## MoTaW₂ (Fm3̄m, no. 225), (110) face, 9.0 Å thin film
HSE03+SOC results
remark: doubtful
mean density of states in a window of roughly ±0.2 eV centred on E_F: 0.562 states/eV per atom

## Hf₂SSe₅Zr (Cm, no. 8)
rev-vdW-DF2 results
calculated E_g: 0.38 eV

## Hf₂Se₇Ta₂Te (Pm, no. 6), neutral tantalum monovacancy (site 2 of 2), vs. pure elements, 24 atoms/cell
rVV10 results
defect formation energy: 2.37 eV

## Au₄BaLa (P6/mmm, no. 191)
SOGGA results
remark: doubtful: it includes the strain energy of another functional's geometry
heat of formation: -0.66 eV/atom

## Cd2Hg2SiGeSe8 (C2)
LAK results
calculated E_g: 1.57 eV

## Ir₇Nb₅ (Pmm2, no. 25), neutral niobium monovacancy (site 1 of 3), 24-atom simulation cell, Ir-rich chemical potentials
r2SCAN+SOC results
remark: doubtful: it includes the strain energy of another functional's geometry
defect formation energy: 1.18 eV

## Al₄GePt (P4/mmm, no. 123), (101) face, 6.9 Å thin film
r2SCAN+SOC results
mean density of states in a window of roughly ±0.2 eV centred on E_F: 0.191 states/eV per atom

## NiTi₂ (Fd3̄m, no. 227), silver dopant on a nickel site, site fraction 1/8
HISS results
mean density of states in a window of roughly ±0.4 eV centred on E_F: 0.515 states/eV per atom

## herzenbergite (SSn), carbon dopant on a sulfur site, site fraction 1/16
DFT-HSE06 results
calculated widest gap in the density of states around E_F: 0.975 eV
calculated occupied-unoccupied gap: 0.000 eV
experimental value: undoped SSn (Pnma): band gap = 1.08 eV (300 K, optical absorption)

## Ag₃Al₃Cu₂ (P3m1, no. 156)
DFT-PBEsol results
remark: without LO-TO splitting
highest optical phonon frequency at Γ: 326 cm-1

## Ag₃TiZn₁₂ (P4/mmm, no. 123)
r2SCAN+SOC results
mean density of states in a window of roughly ±0.4 eV centred on E_F: 0.288 states/eV per atom

## Tl2Te3 (C2/c), (010) surface, 9.7 Å film
DFT-r2SCAN results
E_surf: 0.22 J/m^2

## FeMn₂ (C2/m, no. 12), (100) face, 4.3 Å thin film
HISS results
remark: doubtful: it includes the strain energy of another functional's geometry
E_surf: 3.19 J/m^2

## AlAs₂In₅P₄ (Pm, no. 6), neutral phosphorus-on-arsenic antisite defect (next to 2 Al and 2 In), vs. pure elements, 24 atoms/cell
vdW-DF-cx results
remark: doubtful: it includes the strain energy of another functional's geometry
defect formation energy: -0.08 eV

## orthorhombic perovskite O₃SrZr (Pnma, no. 62)
optB86b-vdW results
calculated widest gap in the density of states around E_F: 3.772 eV
calculated occupied-unoccupied gap: 3.772 eV

## C₄HfNb₅ (P1̄, no. 2), neutral hafnium self-interstitial, vs. pure elements, 30 atoms/cell
DFT-PBEsol results
remark: doubtful: it relaxed to a cell whose proportions differ from the given one's by over 8%
defect formation energy: 4.73 eV

## IrNi₄Sc₅ (P4/mmm, no. 123), (110) face, 8.8 Å thin film
DFT-r2SCAN results
mean nearest-neighbour distance: 2.606 Å
slab thickness between the outermost nuclei: 6.946 Å
minimum nearest-neighbour distance: 2.515 Å

## AgAu₃Sc₂ (P4mm, no. 99), (110) face, 12.4 Å thin film
DFT-PBEsol results
calculated E_g: 0.00 eV

## CuRu₃Ta₂Ti₂ (R3m, no. 160), (112̄0) face, 8.7 Å thin film
MACE-MPA-0 (machine-learned potential) results
E_surf: 1.94 J/m^2

## Au₂BiSr₂ (Cmmm, no. 65), (110) face, 4.5 Å thin film
DFT-r2SCAN results
mean nearest-neighbour distance: 3.188 Å
slab thickness between the outermost nuclei: 2.786 Å
minimum nearest-neighbour distance: 3.145 Å

## C₅Ti₈ (R3̄m, no. 166)
PBEsol+DMFT results
maximum dynamically screened moment of a d shell in the paramagnetic state: 0.095 Bohr magnetons
instantaneous d-shell moment (maximum over sites): 1.559 Bohr magnetons

## MoRhTaTi (F4̄3m, no. 216), (110) face, 4.4 Å thin film
DFT-r2SCAN results
E_surf: 2.55 J/m^2

## LaO₄Ta (Cmc2₁, no. 36)
PET-OMAD-S (machine-learned potential) results
V/N: 14.1 Å³/atom
experimental value: volume = 13.63 Å³/atom (diffraction)

## GeNiRuSi (P2₁, no. 4), (100) face, 13.9 Å thin film
DFT-r2SCAN results
mean density of states in a window of roughly ±0.2 eV centred on E_F: 0.422 states/eV per atom